Simulation summary

HISS run on SnPtPd2 (No. 123) finished: density of states within about 0.2 eV of the Fermi level = 0.177 states/eV per atom, mean Fermi velocity = 3.933 10⁵ m/s, shear modulus (Hill average) = 70.60 GPa, Young's modulus (Hill average) = 188.4 GPa, elastic constant C11 = 260.2 GPa, elastic constant C12 = 171.3 GPa
DFT (PBEsol) run on InPS3Se (No. 1), [001] axis strained uniaxially by +1.5% finished: energy relative to the unstrained cell = 0.503 meV/atom, uniaxial stress, positive in tension = 0.442 GPa
hybrid DFT (HSE06) run on CuAu-type copper indium disulfide, under biaxial strain of +0.5% in the (001) plane finished: calculated smallest direct gap = 1.172 eV, energy relative to the unstrained cell = 0.271 meV/atom, mean in-plane stress, positive in tension = 0.401 GPa; vs lab value: unstrained CuInS2 (chalcopyrite, I-42d): band gap = 1.53 eV (single crystal, 300 K, spectroscopic ellipsometry)
LC-ωPBE run on lanthanum fluoroselenide (No. 166), with the lattice vectors of LaSF finished: calculated band gap = 8.11 eV; vs lab value: unstrained LaSeF (P4/nmm): band gap = 2.2 eV
DFT (PBEsol) run on TaVCSi (P-3m1) finished: elastic constant C33 = 330.0 GPa, elastic constant C44 = 196.8 GPa, Poisson's ratio (Hill average) = 0.286, longitudinal speed of sound in a polycrystal = 6.383 km/s, transverse speed of sound in a polycrystal = 3.494 km/s, elastic Debye temperature = 502.4 K
SevenNet-l3i5 (machine-learned potential) run on Ni3W (No. 223) finished: volume = 12.4 Å³ per atom
DFT (r2SCAN) run on xenotime-type lutetium(III) phosphate, [001] axis strained uniaxially by +3% finished: volume = 11.6 Å³ per atom; vs lab value: unstrained LuPO4 (I41/amd): volume = 11.40 Å³/atom (diffraction)
PET-OMAD-S+D3(BJ) (machine-learned potential) run on Al3InSb4 (No. 25) finished: volume = 29.4 Å³ per atom